First-principles data

According to SCAN, cubic perovskite thallium manganese trichloride (Pm-3m) has an isotropic shear modulus of 20.0 GPa, a polycrystalline elastic modulus E of 51.6 GPa, an orientation-averaged Poisson's ratio of 0.293, a C11 of 71.4 GPa, a C12 of 26.5 GPa and a C13 of 26.5 GPa.

At the BEEF-vdW level, Al (aluminium) shows a cell volume per atom of 16 Å³/atom. In the lab, it shows a volume of 16.60 Å³/atom (diffraction).